At the r2SCAN+SOC level, Y₂Pt₄Ga₃Si (space group P-4m2) shows a density of electronic states g(E) within roughly 0.4 eV on either side of the Fermi level of 0.407 states/eV per atom.
According to SCAN+rVV10, the Ni_Pt defect in A15 Mo₃Pt (space group Pm-3n) (1 of 8 replaced) (remark: doubtful: it includes the strain energy of another functional's geometry) has a substitutional energy of 0.93 eV.
At the DFT (r2SCAN) level, the F_N defect in delta-WN (12.5% F doping) shows a density of electronic states g(E) within roughly 0.4 eV on either side of the Fermi level of 0.408 states/eV per atom.
At the DFT (PBEsol) level, Li substituting for Sn (next to 3 S and 3 Te) in Pb4Sn2S3Te3 (space group P3m1) (1 in 6) shows a substitutional energy of -0.93 eV.
According to DFT-LDA, the (0001) facet of Sc₄RhNi₂ (space group R-3m) (7.2 Å thick film) has a work function φ of 2.03 eV.
According to optPBE-vdW, the (10-10) facet of Mn₂AlO₆ (space group P-31m) (16.3 Å thick film) has a work function φ of 6.29 eV.
According to hybrid DFT (HSE06), Zn substituting for Al in In2AlSb3 (space group Cmc21) (1 in 4) (remark: doubtful: it includes the strain energy of another functional's geometry) has a substitutional energy of 0.04 eV.
According to rSCAN, the Liᵢ⁰ defect in SrPb₂O₂Cl₂ (space group C2/m) (simulation box of 28 atoms) has a calculated largest energy gap near the Fermi level of 2.595 eV and a calculated HOMO-LUMO energy gap ΔEHL of 0.000 eV.
At the PBEsol+DMFT level, Ca4Ti4O11 (space group Pm) shows a largest local d moment surviving at long times in the paramagnet of 0.144 Bohr magnetons and a max. d-shell μ_inst of 1.246 Bohr magnetons.
According to WC, TiCu2Al (space group Fm-3m) has a density of electronic states g(E) within roughly 0.4 eV on either side of the Fermi level of 0.450 states/eV per atom.
According to hybrid DFT (HSE06), the (100) facet of BaNiO₂ (space group Cmcm) (5.6 Å thick film) has a calculated Eg of 1.92 eV.
At the AM05 level, Ga₂AlSb₃ (space group Cm) shows a calculated largest energy gap near the Fermi level of 0.511 eV and a calculated HOMO-LUMO energy gap ΔEHL of 0.511 eV.
According to r2SCAN+D3(BJ)+SOC, the v_S⁰ defect (site 2 of 3) in Pt₂S₃ (space group R-3m) (30-atom supercell, S-rich conditions) (remark: doubtful: it includes the strain energy of another functional's geometry) has an energy of formation of 2.31 eV.
At the EAM (force field) level, the (101) surface of B11 TiAg (space group P4/nmm) (13.5 Å film) shows a surface energy σ of 1.26 J/m².
According to DFT (PBEsol), a (100) film of Hf₂In₅ (~10 Å thick, outermost In replaced by Zn) has a work function φ of 3.98 eV.
According to r2SCAN+D3(BJ)-ATM, SrZn (space group Pnma) has an E_form of -0.19 eV per atom.
At the r2SCAN+rVV10 level, KGaSe₂ (space group C2/c) shows a mean atomic volume of 29.1 Å³/atom.
At the DFT (r2SCAN) level, the (001) surface of InMnI3 (space group C2/m) (10.6 Å film) (remark: not the ground state) shows an E_vac − E_CBM of 3.65 eV.
At the DFT (r2SCAN) level, HfSb₂ (space group P4/nmm) shows a density of electronic states g(E) within roughly 0.4 eV on either side of the Fermi level of 0.325 states/eV per atom.
At the rev-vdW-DF2 level, a sheet of SbSe (space group C2/m) (2-layer slab) (remark: doubtful) shows a work function φ of 5.06 eV.
According to hybrid DFT (HSE06), the (100) facet of SnGe₂Se₂Te (space group Cmc2₁) (8.7 Å thick film) has an E_vac − E_CBM of 3.72 eV.
At the N12 level, the Mn_Ti defect in ilmenite NiTiO₃ (space group R-3) (25% Mn doping) (remark: not the ground state) shows a total spin moment ms of the cell of 11 Bohr magnetons and a max. atomic spin moment ms of 2.686 Bohr magnetons.
At the DFT (r2SCAN) level, the (100) facet of SrScSb (space group P4/nmm) (11.3 Å thick film) shows a density of electronic states g(E) within roughly 0.2 eV on either side of the Fermi level of 0.917 states/eV per atom.
At the rev-vdW-DF2 level, ZrNbSn₂Te₂Se₆ (space group Pm) shows a mean atomic volume of 27.7 Å³/atom.
According to DFT-LDA, NbCoSi (space group F-43m) has a direction-averaged hole mass mh (harmonic mean) of 0.535 m_e.
At the DFT (PBEsol) level, the Li_Mn defect in Heusler MnCo₂Ge (1 of 8 replaced) shows a density of electronic states g(E) within roughly 0.4 eV on either side of the Fermi level of 0.444 states/eV per atom, a spin polarisation near the Fermi level of 62.29 %, a total spin moment ms of the cell of 34.02 Bohr magnetons and a max. atomic spin moment ms of 2.924 Bohr magnetons.
Experimentally, Ba2In2O5 (Ima2) has an optical gap of 2.94 eV (at an unstated temperature, by diffuse reflectance spectroscopy, on a polycrystal). According to WC, Ba₂In₂O₅ (space group C2/m) has a calculated Eg of 1.69 eV.
According to DFT (PBEsol), Y6PbGeC2 (space group Fm-3m) has a density of electronic states g(E) within roughly 0.4 eV on either side of the Fermi level of 0.428 states/eV per atom, a Voigt–Reuss–Hill shear modulus of 65.19 GPa, a VRH Young's modulus of 156.3 GPa, an Y₃GeC–Y₃PbC mixing energy (Pm-3m endmembers as reference) of 5.557 meV/atom, a Poisson's ratio (Hill) of 0.199 and a speed of sound (longitudinal, polycrystalline) of 5.268 km s⁻¹.
At the hybrid DFT (HSE06) level, a (001) film of La₃Pt₂Cu₄ (~8 Å slab cut parallel to {10-11} of the hexagonal parent structure, with Au occupying the outermost Cu sites) shows a density of electronic states g(E) within roughly 0.2 eV on either side of the Fermi level of 0.374 states/eV per atom.
According to rVV10, the (110) facet of ZrRuRhGa (space group F-43m) (11.0 Å thick film) has a calculated Eg of 0.00 eV.
According to N12, the (001) facet of Ir₂Si (space group Pnma) (15.3 Å thick film) has a density of electronic states g(E) within roughly 0.2 eV on either side of the Fermi level of 0.583 states/eV per atom.
At the GAM level, TiNbZn₄ (space group F-43m) shows a density of electronic states g(E) within roughly 0.4 eV on either side of the Fermi level of 0.993 states/eV per atom.